Q: What does r2SCAN, against HSE06's band edges give for nitrogen on the sulfur site (N_S) in NiAs-type magnesium sulphide?
A: The donor level below the CBM is 3.74 eV, the nitrogen acceptor binding energy relative to the top of the valence band is 0.98 eV and the energy separation between the deepest defect level and the nearest band edge is 0.98 eV.

Task: estimate the r2SCAN+rVV10 result for C15 LaOs2 (Fd-3m).
Answer: computed bandgap energy 0.00 eV
As measured, it has a band gap of 0 eV (C15, a metal, no gap).

Q: What does r2SCAN+rVV10 give for the (100) spinel cadmium indium sulfide surface (remark: about 0.3 eV more on a face of like energy)?
A: The depth of the valence band maximum below the vacuum level in semilocal DFT is 6.43 eV and the CBM depth below vacuum (semi-local functional) is 4.62 eV.

Q: What does DFT-r2SCAN give for orthorhombic Nb₃₈RuO₃₉ (Pmmm)?
A: The modulus of elasticity in shear is 154 GPa and the tensile modulus is 385 GPa.

Task: estimate the DFT-r2SCAN result for the (101̄4) ilmenite-type magnesium metastannate surface.
Answer: surface energy σ 1.31 J/m^2

Task: estimate the DD-RSH-CAM with spin-orbit coupling result for monoclinic Zn₂BeSi₃As₆ (C2).
Answer: computed Eg^dir − Eg (DD-RSH-CAM) 0.01 eV

Task: estimate the HSE06+D3 result for hexagonal MoO₂ (molybdenum dioxide) (P6₃/mmc).
Answer: atomic volume 10.8 Å³ per atom
In experiments on MoO2 (P21/c), the volume is 10.83 Å³/atom (diffraction).

Task: estimate the DFT-HSE06 result for Y2Si2O7 (P21/m).
Answer: computed bandgap energy 7.07 eV

Task: estimate the DFT-r2SCAN result for CaY6Nb6O18 (R-3).
Answer: ΔHf -3.16 eV per atom

Q: What does DFT-r2SCAN give for MgRh3Ga2 (P-3m1)?
A: The ΔHf is -0.78 eV per atom.

Q: What does DFT-r2SCAN give for Li3Mg2NbO6 (Fddd)?
A: The modulus of elasticity in shear is 92 GPa and the tensile modulus is 221 GPa.

Task: estimate the DFT-r2SCAN result for the (010) orthorhombic Au₄PtPd₄Hf surface (Cmmm).
Answer: surface energy σ 0.94 J/m^2

Q: What does DFT-r2SCAN give for tetragonal AlCoAcLaO₆ (P4/nmm)?
A: The modulus of elasticity in shear is 133 GPa and the tensile modulus is 330 GPa.

Task: estimate the DFT-r2SCAN result for triclinic LiSiSe₂ (P1̄).
Answer: computed bandgap energy 2.09 eV

Q: What does r2SCAN+D4 give for ZrTe2 (Fd-3m)?
A: The ΔHf is -1.04 eV per atom.
In the lab, ZrTe2 (P-3m1) shows a formation enthalpy of -294.1 kJ/mol (powder, 298.15 K, fluorine combustion calorimetry).

Task: estimate the DFT-r2SCAN result for orthorhombic GdCN₂F (Pnma).
Answer: ΔHf -1.76 eV per atom

Q: What does DFT-r2SCAN give for BaSrMg2Ta2N6 (P2/c)?
A: The ΔHf is -1.33 eV per atom.

Q: What does DFT-r2SCAN give for cubic Sn₃Ni₂₀B₆ (Fm3̄m)?
A: The density ρ is 8.95 g cm⁻³, the cohesive energy is 5.08 eV per atom and the density of states at the Fermi level is 0.655 per eV per atom.

Task: estimate the r2SCAN+rVV10 result for PbLa2Sb2Te3 (Cmcm).
Answer: atomic volume 31.5 Å³ per atom

Task: estimate the r2SCAN+rVV10 result for the (0001) trigonal GaSCl surface (P3̄m1).
Answer: surface energy σ 0.11 J/m^2

Q: What does r2SCAN+rVV10 give for tetragonal Al₃Hf₆Ge₄Si₃Te₂ (I4̄m2)?
A: The atomic volume is 18.5 Å³ per atom.

Task: estimate the r2SCAN+rVV10 result for monoclinic Ca₇Ba₁₁B₁₂N₂₄ (C2/m).
Answer: density ρ 4.16 g cm⁻³, formation energy ΔEcp relative to the most competing phases 1 meV/atom and cohesive energy 5.60 eV per atom

Task: estimate the DFT-r2SCAN result for alpha-BaHfP₂O₈.
Answer: modulus of elasticity in shear 38 GPa and tensile modulus 95 GPa

Q: What does r2SCAN+U give for rhombohedral TlFeB₂O₆ (R3̄)?
A: The net spin moment is 0.00 μB per atom.

Q: What does r2SCAN+rVV10 give for the (011̄2) rhombohedral Sn₃Sb₂SeI₄ surface (R3m)?
A: The surface energy σ is 0.32 J/m^2.

Q: What does DFT-r2SCAN give for α-Cs2MoO4 (Pnma)?
A: The computed bandgap energy is 5.09 eV.

Q: What does an optimally tuned hybrid (PBE-based) give for Li2BeO2 (I-42d)?
A: The computed lowest direct band gap minus fundamental band gap from the optimally tuned hybrid is 0.00 eV, the tuned percentage of short-range HF exchange is 35.5 % and the spread Ω of the Wannier function used in the optimal tuning is 0.88 Å².

Task: estimate the DFT-r2SCAN result for alpha-thorium disilicide.
Answer: computed bandgap energy 0.00 eV
In the lab, it shows a band gap of 0 eV (ThSi2 type (tI12), a metal, no gap).

Task: estimate the DFT-r2SCAN result for monoclinic Ir₂Nd₂BaH₁₂Te (C2/m).
Answer: ΔHf -0.72 eV per atom

Task: estimate the r2SCAN+rVV10 result for tetragonal AuCs₂N₃ (P4/mbm) (remark: with spin-orbit coupling).
Answer: formation energy ΔEcp relative to the most competing phases 45 meV/atom

Q: What does r2SCAN, with faces that a learned potential relaxed and DFT didn't give for orthorhombic BaIrO₃ (barium iridate) (Pnma)?
A: The energy of formation of a 5 nm nanocrystal based on surface slabs optimised with an ML potential instead of DFT is -1.715 eV per atom.

Task: estimate the DFT-r2SCAN result for orthorhombic ordered Cs₀.₅Li₀.₅CaReO₅ (Cmcm).
Answer: density ρ 4.77 g cm⁻³, formation energy ΔEcp relative to the most competing phases 47 meV/atom and cohesive energy 5.45 eV per atom